Crystal & Symmetry & Method & Computed band gap [eV] & measured \\
\hline
PbLa3O6 & R-3 & HSE06 & 3.12 & - \\
GaAlN2 & P3m1 & an optimally tuned hybrid with spin-orbit coupling & 4.87 & - \\
Ti3Zn2Ga & Cmmm & GGA-PBEsol & 0.00 & - \\
BiScO4 & P2/c & HSE06 & 2.79 & - \\
Ba3Ge2B6O16 & P-1 & r²SCAN & 5.08 & - \\
CdSb2 & I4122 & HSE06 & 0.41 & - \\
SrSn3S4 & Pm & DD-r2SCANH with spin-orbit coupling & 1.16 & - \\
LiAlTiO4 & Imma & HSE06 & 4.34 & - \\
Ba3La4O9 & R3 & PBE0 & 5.12 & - \\
LiGeSbTe3 & P3m1 & HSE06 & 1.07 & - \\
CsTlMnCl4 & P4/nmm & r2SCAN+U+rVV10 & 4.24 & - \\
SrTa2Ir2 & I4/mmm & r²SCAN & 0.00 & - \\
Cu2MgSnS4 & I-42m & DD-RSH-CAM with spin-orbit coupling & 2.08 & band gap 1.6 eV \\
CuGaI4 & P-42c & HSE06 & 2.73 & - \\
ordered BeGe0.5Si0.5As2 & I-4 & HSE06 & 1.26 & - \\
cobalt(II) thiocyanate (Co(SCN)2) & C2/m & HSE06 & 3.08 & band gap 3.2 eV (powder, diffuse reflectance) \\